DFT results

KLiTe (P4/nmm, no. 129), uniaxially strained by -1% along [001]; vdW-DF-cx; volume 30 Å3/atom [experiment: unstrained KLiTe (P4/nmm): volume = 30.12 Å³/atom (diffraction)]
CsCl-type PdCu, P = 20 GPa; MEAM (force field); volume 12 Å3/atom [experiment: PdCu (Pm-3m) at ambient pressure: volume = 13.34 Å³/atom (diffraction)]
zinc-blende Si$_{0.5}$Ge$_{0.5}$, (001)-plane biaxial strain: +1%; PBEsol; volume 21 Å3/atom
hexagonal CdS, P = 2 GPa; Stillinger-Weber (force field); volume 24 Å3/atom [experiment: CdS (P63mc) at ambient pressure: volume = 25.12 Å³/atom (diffraction)]